Compound  Space group  System  Functional  Remark  Result  experiment
hexagonal CsGeSb  #186  -  TPSS  -  formation energy -0.26 eV per atom  -
tetragonal LaO4V  #141  -  HSE  -  calculated smallest direct gap 4.684 eV; shear modulus (Hill average) 37.06 GPa; Young's modulus (Hill average) 100.3 GPa; elastic constant C11 193.6 GPa; elastic constant C12 34.51 GPa; elastic constant C13 77.00 GPa  -
rhombohedral Ni2ZrSnO6 (nickel zirconium tin oxide)  #146  spins ferromagnetic  sX-LDA  -  magnetic moment 0.40 μB per atom  -
monoclinic ordered Hf2.5Zr0.5O  #5  -  GGA-PBEsol  -  formation energy -1.47 eV per atom  -
hexagonal Al4C4Si  #186  -3% biaxial strain in the (0001) plane  HSE  -  volume 10.6 Å³ per atom  unstrained Al4C4Si (P63mc): volume = 11.20 Å³/atom (298 K, diffraction)
rhombohedral Pd3Te8 (palladium telluride)  #148  -  GGA-PBEsol  -  formation energy -0.28 eV per atom  -
tetragonal CaF2 (calcium fluoride)  #136  -  GGA-PBEsol  -  hole mass (harmonic mean over directions) 4.564 m_e  -
hexagonal CCdCsFO3  #187  -  PBEsol+D3(BJ)  -  calculated band gap 1.63 eV  -
cubic VSi2 (vanadium silicide)  #225  -  DFT-LDA  -  calculated band gap 0.00 eV  VSi2 (P6222): band gap = 0 eV (a metal, no gap)
rhombohedral ordered Hg0.4Cd0.6Te  #160  on the lattice of Hg2Zn3Te5  HSE  -  calculated smallest direct gap 1.061 eV  -
In3NiAl3Ge2  P-62m  -  MACE-MPA-0 (machine-learned potential)  without LO-TO splitting  highest zone-center phonon 245 cm⁻¹  -
tetragonal Ir5Pt3 intermetallic  #119  -  GGA-PBEsol  -  volume 14.4 Å³ per atom  -